Simulation summary

In the lab, Al2SiO5 (Pnma) shows a refractive index of 1.66 (sillimanite, at 589 nm, average over directions). According to r²SCAN, sillimanite (Al<sub>2</sub>SiO<sub>5</sub>) has a lowest photon energy hν with α ≥ 10 μm⁻¹ of 7.579 eV, a reflectance at 589 nm of 5.934 %, an index of refraction at 589 nm of 1.644, a k (589 nm) of 0.000, an index of refraction at 193 nm of 1.850 and a k (193 nm) of 0.034.
In experiments on unstrained SiC (α, 6H, P63mc), the refractive index is 2.67. At the SCAN level, moissanite-6H (silicon carbide) (+1.5% shear strain between [1-100] and [11-20]) shows a lowest photon energy hν with α ≥ 10 μm⁻¹ of 5.037 eV, a reflectance at 589 nm of 20.49 %, an index of refraction at 589 nm of 2.654, a k (589 nm) of 0.000, an index of refraction at 193 nm of 3.967 and a k (193 nm) of 1.241.
According to r²SCAN, Cu<sub>2</sub>BeGeS<sub>4</sub> (space group C2) has a lowest photon energy hν with α ≥ 10 μm⁻¹ of 2.000 eV, a reflectance at 589 nm of 33.49 %, an index of refraction at 589 nm of 3.547, a k (589 nm) of 0.811, an index of refraction at 193 nm of 2.325 and a k (193 nm) of 1.238.
Experimentally, Nb2O5 (B, C2/c) has a refractive index of 2.64 (at 632.8 nm). According to HSE, Nb<sub>2</sub>O<sub>5</sub> (niobia) (space group Pnma) has a lowest photon energy hν with α ≥ 10 μm⁻¹ of 5.147 eV, a reflectance at 589 nm of 13.32 %, an index of refraction at 589 nm of 2.149, a k (589 nm) of 0.000, an index of refraction at 193 nm of 2.646 and a k (193 nm) of 1.339.
At the DD-RSH-CAM level, ordered Mg<sub>0.5</sub>Hg<sub>0.25</sub>Zn<sub>0.25</sub>S (space group Cm) (-1.5% biaxial strain in the (010) plane) shows a lowest photon energy hν with α ≥ 10 μm⁻¹ of 3.743 eV, a reflectance at 589 nm of 14.85 %, an index of refraction at 589 nm of 2.254, a k (589 nm) of 0.000, an index of refraction at 193 nm of 2.502 and a k (193 nm) of 0.550.
According to r²SCAN, CsIF6 (space group R-3m) (remark: doubtful: two programs disagree under PBEsol) has a lowest photon energy hν with α ≥ 10 μm⁻¹ of 4.320 eV, an index of refraction at 193 nm of 1.623 and a k (193 nm) of 0.000.
At the HSE level, SrLi<sub>2</sub>GeSe<sub>4</sub> (space group I-42m) (at 2 GPa) shows a lowest photon energy hν with α ≥ 10 μm⁻¹ of 3.877 eV, a reflectance at 589 nm of 17.67 %, an index of refraction at 589 nm of 2.450, a k (589 nm) of 0.000, an index of refraction at 193 nm of 2.655 and a k (193 nm) of 1.773.
According to HSE, PtSn<sub>2</sub>HfS<sub>8</sub> (space group P3m1) (+3.6% biaxial strain in the (0001) plane) has a lowest photon energy hν with α ≥ 10 μm⁻¹ of 2.381 eV, a reflectance at 589 nm of 31.17 %, an index of refraction at 589 nm of 3.468, a k (589 nm) of 0.436, an index of refraction at 193 nm of 2.448 and a k (193 nm) of 1.848.
According to GW (G₀W₀@PBEsol), Zn<sub>5</sub>MgS<sub>6</sub> (space group C222) (-1% uniaxial strain along [001]) has a lowest photon energy hν with α ≥ 10 μm⁻¹ of 4.760 eV, a reflectance at 589 nm of 15.73 %, an index of refraction at 589 nm of 2.314, a k (589 nm) of 0.000, an index of refraction at 193 nm of 3.280 and a k (193 nm) of 0.885.
According to HSE06+D3, Hf<sub>2</sub>TeSeH<sub>2</sub>Br<sub>2</sub> (space group Pm) has a lowest photon energy hν with α ≥ 10 μm⁻¹ of 2.775 eV, a reflectance at 589 nm of 24.34 %, an index of refraction at 589 nm of 2.947, a k (589 nm) of 0.000, an index of refraction at 193 nm of 2.344 and a k (193 nm) of 1.827.
At the r2SCAN+D3(BJ) level, ordered In<sub>2</sub>SSe<sub>1.5</sub>Te<sub>0.5</sub> (space group Pm) (at 4.5 GPa) shows a lowest photon energy hν with α ≥ 10 μm⁻¹ of 2.071 eV, a reflectance at 589 nm of 32.00 %, an index of refraction at 589 nm of 3.532, a k (589 nm) of 0.486, an index of refraction at 193 nm of 1.914 and a k (193 nm) of 2.184.
According to r²SCAN, CsMg3ZnPAs2 (space group Pmm2) (-1% biaxial strain in the (010) plane) has a lowest photon energy hν with α ≥ 10 μm⁻¹ of 2.723 eV, a reflectance at 589 nm of 27.25 %, an index of refraction at 589 nm of 3.178, a k (589 nm) of 0.136, an index of refraction at 193 nm of 1.197 and a k (193 nm) of 2.116.
Experimentally, PbTiO3 (P4mm) has a refractive index of 2.668 (ceramic, at 633 nm, 300 K, ellipsometry). According to GGA-PBEsol, PbTiO<sub>3</sub> (lead titanium oxide) (space group R-3c) has a lowest photon energy hν with α ≥ 10 μm⁻¹ of 2.654 eV, a reflectance at 589 nm of 28.61 %, an index of refraction at 589 nm of 3.300, a k (589 nm) of 0.053, an index of refraction at 193 nm of 2.263 and a k (193 nm) of 2.318.
At the B3PW91 level, AlBiTe (space group Pnma) shows a lowest photon energy hν with α ≥ 10 μm⁻¹ of 2.530 eV, a reflectance at 589 nm of 32.98 %, an index of refraction at 589 nm of 3.698, a k (589 nm) of 0.015, an index of refraction at 193 nm of 1.315 and a k (193 nm) of 2.373.
According to GGA-PBEsol, Lu2Pt2O7 (space group Fd-3m) has a lowest photon energy hν with α ≥ 10 μm⁻¹ of 2.881 eV, a reflectance at 589 nm of 26.67 %, an index of refraction at 589 nm of 3.135, a k (589 nm) of 0.059, an index of refraction at 193 nm of 1.887 and a k (193 nm) of 1.220.
In the lab, SeO2 (P42/mbc) at ambient pressure shows a refractive index of 1.76 (at 589 nm). At the rev-vdW-DF2 level, downeyite (selenium(IV) oxide) (at 4.5 GPa) shows a lowest photon energy hν with α ≥ 10 μm⁻¹ of 3.695 eV, a reflectance at 589 nm of 17.94 %, an index of refraction at 589 nm of 2.470, a k (589 nm) of 0.000, an index of refraction at 193 nm of 1.780 and a k (193 nm) of 1.635.
According to r2SCAN0, ZnMgC (space group P-43m) has a lowest photon energy hν with α ≥ 10 μm⁻¹ of 3.413 eV, a reflectance at 589 nm of 24.05 %, an index of refraction at 589 nm of 2.925, a k (589 nm) of 0.000, an index of refraction at 193 nm of 2.198 and a k (193 nm) of 2.775.
At the r²SCAN level, AlHg<sub>2</sub>CuTe<sub>4</sub> (space group Pmn2<sub>1</sub>) (-3% uniaxial strain along [100]) shows a lowest photon energy hν with α ≥ 10 μm⁻¹ of 1.815 eV, a reflectance at 589 nm of 37.65 %, an index of refraction at 589 nm of 3.835, a k (589 nm) of 1.107, an index of refraction at 193 nm of 1.581 and a k (193 nm) of 2.082.
According to HSE, Ba2SH2 (space group I4/mmm) has a lowest photon energy hν with α ≥ 10 μm⁻¹ of 4.028 eV, a reflectance at 589 nm of 13.29 %, an index of refraction at 589 nm of 2.148, a k (589 nm) of 0.000, an index of refraction at 193 nm of 2.531 and a k (193 nm) of 1.661.
When Xe (solid, Fm-3m) is measured, the refractive index is 1.49 (40 K). At the r2SCAN+D3(BJ) level, Xe (space group Im-3m) shows a lowest photon energy hν with α ≥ 10 μm⁻¹ of 7.652 eV, a reflectance at 589 nm of 4.537 %, an index of refraction at 589 nm of 1.541, a k (589 nm) of 0.000, an index of refraction at 193 nm of 1.787 and a k (193 nm) of 0.000.
At the OFR2 level, H4GeNBr3 (space group R3) (on the lattice of H4GeNCl3) shows a lowest photon energy hν with α ≥ 10 μm⁻¹ of 2.270 eV, a reflectance at 589 nm of 20.98 %, an index of refraction at 589 nm of 2.681, a k (589 nm) of 0.148, an index of refraction at 193 nm of 1.765 and a k (193 nm) of 0.946.
According to HSE, AgBC4N4 (space group P-43m) has a lowest photon energy hν with α ≥ 10 μm⁻¹ of 6.118 eV, a reflectance at 589 nm of 4.638 %, an index of refraction at 589 nm of 1.549, a k (589 nm) of 0.000, an index of refraction at 193 nm of 1.884 and a k (193 nm) of 0.464.
According to DD-RSH-CAM, AgH4WNSe4 (space group I-4) has a lowest photon energy hν with α ≥ 10 μm⁻¹ of 2.572 eV, a reflectance at 589 nm of 24.38 %, an index of refraction at 589 nm of 2.950, a k (589 nm) of 0.000, an index of refraction at 193 nm of 1.905 and a k (193 nm) of 1.400.
At the evGW0@r2SCAN level, TaCrSr<sub>2</sub>O<sub>6</sub> (space group P4/mbm) (remark: not the ground state) shows a lowest photon energy hν with α ≥ 10 μm⁻¹ of 4.559 eV, a reflectance at 589 nm of 13.20 %, an index of refraction at 589 nm of 2.141, a k (589 nm) of 0.001, an index of refraction at 193 nm of 2.609 and a k (193 nm) of 0.755.